DFT results

Within SCAN0, In5GaP3Sb3 (Pmm2) is found to have an absorption edge at α = 10 μm⁻¹ of 2.326 eV, an optical reflectance for 589 nm light of 32.06 %, a real refractive index (589 nm) of 3.570, a real refractive index (193 nm) of 1.510 and an extinction coefficient k at 193 nm of 2.845.

Within DFT-PBEsol, rhombohedral ordered Cd0.75Zn0.25S (R-3m) is found to have an absorption edge at α = 10 μm⁻¹ of 2.479 eV, an optical reflectance for 589 nm light of 32.83 %, a real refractive index (589 nm) of 3.677, an extinction coefficient k at 589 nm of 0.148, a real refractive index (193 nm) of 1.462 and an extinction coefficient k at 193 nm of 2.053.

Ruddlesden-Popper Ba2ZrO4 (I4/mmm) was studied in OFR2, where its absorption edge at α = 10 μm⁻¹ equals 4.255 eV, its optical reflectance for 589 nm light equals 14.45 %, its real refractive index (589 nm) equals 2.227, its extinction coefficient k at 589 nm equals 0.000, its real refractive index (193 nm) equals 2.184 and its extinction coefficient k at 193 nm equals 1.125.

tetragonal germanium(II) sulfide (P4/nmm) was studied in r2SCAN+rVV10, where its absorption edge at α = 10 μm⁻¹ equals 1.219 eV, its optical reflectance for 589 nm light equals 57.40 %, its real refractive index (589 nm) equals 5.099, its extinction coefficient k at 589 nm equals 3.268, its real refractive index (193 nm) equals 1.025 and its extinction coefficient k at 193 nm equals 1.868. Experiment gives GeS (Pnma) a refractive index of 3.267 (at 589 nm).

cubic silver tetracyanoborate (P-43m) (+1.6% biaxial strain in the (001) plane) was studied in DFT-HSE06, where its absorption edge at α = 10 μm⁻¹ equals 6.129 eV, its optical reflectance for 589 nm light equals 4.612 %, its real refractive index (589 nm) equals 1.547, its extinction coefficient k at 589 nm equals 0.000, its real refractive index (193 nm) equals 1.909 and its extinction coefficient k at 193 nm equals 0.457.

orthorhombic ordered AlAs0.75Sb0.25 (I212121) was studied in DFT-r2SCAN, where its absorption edge at α = 10 μm⁻¹ equals 2.842 eV, its optical reflectance for 589 nm light equals 30.23 %, its real refractive index (589 nm) equals 3.441, its extinction coefficient k at 589 nm equals 0.062, its real refractive index (193 nm) equals 1.238 and its extinction coefficient k at 193 nm equals 2.603.

tetragonal Ba2CuInO3S (P4/nmm) was studied in DFT-r2SCAN, where its absorption edge at α = 10 μm⁻¹ equals 2.943 eV, its optical reflectance for 589 nm light equals 17.52 %, its real refractive index (589 nm) equals 2.429, its extinction coefficient k at 589 nm equals 0.148, its real refractive index (193 nm) equals 2.552 and its extinction coefficient k at 193 nm equals 1.020.

chalcopyrite silver aluminum diselenide (+1.6% uniaxial strain along [110]) was studied in r2SCAN0, where its absorption edge at α = 10 μm⁻¹ equals 4.522 eV, its optical reflectance for 589 nm light equals 16.39 %, its real refractive index (589 nm) equals 2.360, its extinction coefficient k at 589 nm equals 0.000, its real refractive index (193 nm) equals 2.695 and its extinction coefficient k at 193 nm equals 1.303. In the lab, unstrained AgAlSe2 (chalcopyrite, I-42d) shows a refractive index of 2.47.

orthorhombic Rb3ReO4 (Imm2) (-1.2% uniaxial strain along [001]) was studied in DFT-r2SCAN, where its absorption edge at α = 10 μm⁻¹ equals 3.399 eV, its optical reflectance for 589 nm light equals 12.71 %, its real refractive index (589 nm) equals 2.108, its extinction coefficient k at 589 nm equals 0.023, its real refractive index (193 nm) equals 1.290 and its extinction coefficient k at 193 nm equals 0.705.

Within BEEF-vdW, rhombohedral SrB2PtO6 (R-3) is found to have an absorption edge at α = 10 μm⁻¹ of 2.470 eV, an optical reflectance for 589 nm light of 20.17 %, a real refractive index (589 nm) of 2.630, an extinction coefficient k at 589 nm of 0.002, a real refractive index (193 nm) of 1.770 and an extinction coefficient k at 193 nm of 0.318.

Within DFT-PBEsol, orthorhombic Ba4O2TeSe (Amm2) (on the lattice of Sr4O2TeSe) is found to have an absorption edge at α = 10 μm⁻¹ of 3.026 eV, an optical reflectance for 589 nm light of 21.05 %, a real refractive index (589 nm) of 2.693, an extinction coefficient k at 589 nm of 0.087, a real refractive index (193 nm) of 1.931 and an extinction coefficient k at 193 nm of 1.485.

tetragonal MgSnS2 (P4/nmm) (on the lattice of MgSnSe2) was studied in SOGGA (remark: doubtful), where its absorption edge at α = 10 μm⁻¹ equals 1.210 eV and its extinction coefficient k at 589 nm equals 1.029.

monoclinic copper trifluoride (C2/m) (+1.5% shear strain between [010] and [001]) was studied in HSE06+D3(BJ) (remark: doubtful: the result may have an error that comes from the set-up or the analysis), where its absorption edge at α = 10 μm⁻¹ equals 4.034 eV, its optical reflectance for 589 nm light equals 8.694 %, its real refractive index (589 nm) equals 1.836, its real refractive index (193 nm) equals 0.673 and its extinction coefficient k at 193 nm equals 0.945.

Within r2SCAN+D3(BJ), CS2 (Cmce) is found to have an absorption edge at α = 10 μm⁻¹ of 3.384 eV, an optical reflectance for 589 nm light of 16.89 %, a real refractive index (589 nm) of 2.396, an extinction coefficient k at 589 nm of 0.000, a real refractive index (193 nm) of 1.245 and an extinction coefficient k at 193 nm of 0.048.

CsRbK2Sr4Bi4 (I4mm) (+1.6% biaxial strain in the (001) plane) was studied in MN15-L, where its absorption edge at α = 10 μm⁻¹ equals 1.633 eV, its optical reflectance for 589 nm light equals 43.89 %, its real refractive index (589 nm) equals 3.962, its extinction coefficient k at 589 nm equals 1.903, its real refractive index (193 nm) equals 0.899 and its extinction coefficient k at 193 nm equals 0.837.

Within LC-ωPBE, monoclinic Na2ScBiSe2S2 (P2/m) is found to have an absorption edge at α = 10 μm⁻¹ of 7.685 eV, an optical reflectance for 589 nm light of 12.63 %, a real refractive index (589 nm) of 2.103, an extinction coefficient k at 589 nm of 0.000, a real refractive index (193 nm) of 2.580 and an extinction coefficient k at 193 nm of 0.000.

Within DFT-PBEsol, tetragonal Cs5AuO2Te (P4/mmm) (+0.75% uniaxial strain along [001]) is found to have an absorption edge at α = 10 μm⁻¹ of 2.565 eV, an optical reflectance for 589 nm light of 16.41 %, a real refractive index (589 nm) of 2.360, an extinction coefficient k at 589 nm of 0.060, a real refractive index (193 nm) of 1.571 and an extinction coefficient k at 193 nm of 1.022.

Within DFT-HSE06, CuGaTe2 (P-4m2) is found to have an absorption edge at α = 10 μm⁻¹ of 1.924 eV, an optical reflectance for 589 nm light of 30.80 %, a real refractive index (589 nm) of 3.356, an extinction coefficient k at 589 nm of 0.652, a real refractive index (193 nm) of 1.660 and an extinction coefficient k at 193 nm of 2.427. Experiment gives CuGaTe2 (I-42d) a refractive index of 2.83 (at 2480 nm).

Rb2SnH5F (I4mm) (+2.25% uniaxial strain along [100]) was studied in DD-r2SCANH, where its absorption edge at α = 10 μm⁻¹ equals 7.007 eV, its optical reflectance for 589 nm light equals 5.326 %, its real refractive index (589 nm) equals 1.600, its extinction coefficient k at 589 nm equals 0.000, its real refractive index (193 nm) equals 1.912 and its extinction coefficient k at 193 nm equals 0.066.

Sc4P2SbAsO16 (Immm) (-2.4% uniaxial strain along [010]) was studied in DFT-r2SCAN, where its absorption edge at α = 10 μm⁻¹ equals 5.130 eV, its optical reflectance for 589 nm light equals 12.84 %, its real refractive index (589 nm) equals 2.117, its extinction coefficient k at 589 nm equals 0.007, its real refractive index (193 nm) equals 2.312 and its extinction coefficient k at 193 nm equals 0.779.

Within DFT-PBEsol, tetragonal ordered W0.75Mo0.25O3 (I4mm) (+2.4% uniaxial strain along [100]) is found to have an absorption edge at α = 10 μm⁻¹ of 1.852 eV, a real refractive index (193 nm) of 1.474 and an extinction coefficient k at 193 nm of 0.753.

orthorhombic carbon monoxide (Pnma) (at 0.5 GPa) was studied in evGW0@PBEsol, where its absorption edge at α = 10 μm⁻¹ equals 11.53 eV and its extinction coefficient k at 589 nm equals 0.000.

1T-tin(IV) selenide (P-3m1) was studied in DFT-PBEsol, where its absorption edge at α = 10 μm⁻¹ equals 1.397 eV, its optical reflectance for 589 nm light equals 39.55 %, its real refractive index (589 nm) equals 3.969, its extinction coefficient k at 589 nm equals 1.254, its real refractive index (193 nm) equals 1.242 and its extinction coefficient k at 193 nm equals 2.442. When SnSe2 (P-3m1) is measured, the refractive index is 2.88 (at 589 nm, least principal value).

rhombohedral CaLa2ZrO6 (R-3) was studied in DFT-r2SCAN, where its absorption edge at α = 10 μm⁻¹ equals 5.145 eV, its optical reflectance for 589 nm light equals 12.96 %, its real refractive index (589 nm) equals 2.125, its extinction coefficient k at 589 nm equals 0.000, its real refractive index (193 nm) equals 2.479 and its extinction coefficient k at 193 nm equals 1.223.

tetragonal NaGaTe2 (P-4m2) (+1% biaxial strain in the (001) plane, other dimensions held) was studied in HLE17, where its absorption edge at α = 10 μm⁻¹ equals 2.661 eV, its optical reflectance for 589 nm light equals 21.59 %, its real refractive index (589 nm) equals 2.728, its extinction coefficient k at 589 nm equals 0.141, its real refractive index (193 nm) equals 2.230 and its extinction coefficient k at 193 nm equals 1.566.

body-centered cubic silver(I) phosphate was studied in BEEF-vdW, where its absorption edge at α = 10 μm⁻¹ equals 3.656 eV, its optical reflectance for 589 nm light equals 13.75 %, its real refractive index (589 nm) equals 2.165, its extinction coefficient k at 589 nm equals 0.153, its real refractive index (193 nm) equals 1.653 and its extinction coefficient k at 193 nm equals 1.046. As measured, it has a refractive index of 1.975 (powder, at 589 nm, grain immersion in index oils).

orthorhombic MgInH5 (Immm) was studied in MS0, where its absorption edge at α = 10 μm⁻¹ equals 3.721 eV, its optical reflectance for 589 nm light equals 13.47 %, its real refractive index (589 nm) equals 2.159, its extinction coefficient k at 589 nm equals 0.000, its real refractive index (193 nm) equals 2.010 and its extinction coefficient k at 193 nm equals 1.426.

Mg3Al2P4 (C2/c) (at 1.5 GPa) was studied in DD-PBE0, where its absorption edge at α = 10 μm⁻¹ equals 3.308 eV, its optical reflectance for 589 nm light equals 26.84 %, its real refractive index (589 nm) equals 3.150, its extinction coefficient k at 589 nm equals 0.000, its real refractive index (193 nm) equals 1.821 and its extinction coefficient k at 193 nm equals 2.890.

Within DFT-r2SCAN, monoclinic Pd2PtCd2O8 (C2/m) (on the lattice of Pd2PtZn2O8) is found to have an absorption edge at α = 10 μm⁻¹ of 2.004 eV, an optical reflectance for 589 nm light of 31.63 %, a real refractive index (589 nm) of 3.439, an extinction coefficient k at 589 nm of 0.646, a real refractive index (193 nm) of 1.600 and an extinction coefficient k at 193 nm of 1.712.

trigonal PbMg2Cl6 (P-31m) (+3.38% shear strain between [1-100] and [11-20]) was studied in DFT (LDA), where its absorption edge at α = 10 μm⁻¹ equals 4.154 eV, its optical reflectance for 589 nm light equals 12.93 %, its real refractive index (589 nm) equals 2.123, its extinction coefficient k at 589 nm equals 0.000, its real refractive index (193 nm) equals 1.352 and its extinction coefficient k at 193 nm equals 0.911.

trigonal InAl5P2As4 (P3m1) (-0.5% biaxial strain in the (0001) plane) was studied in DD-PBE0, where its absorption edge at α = 10 μm⁻¹ equals 3.116 eV, its optical reflectance for 589 nm light equals 27.79 %, its real refractive index (589 nm) equals 3.228, its extinction coefficient k at 589 nm equals 0.054, its real refractive index (193 nm) equals 1.650 and its extinction coefficient k at 193 nm equals 2.873.

Within DFT-HSE06, triclinic Lu2ScAgO6 (P-1) is found to have an absorption edge at α = 10 μm⁻¹ of 2.908 eV, an optical reflectance for 589 nm light of 18.21 %, a real refractive index (589 nm) of 2.489, an extinction coefficient k at 589 nm of 0.000, a real refractive index (193 nm) of 2.093 and an extinction coefficient k at 193 nm of 0.487.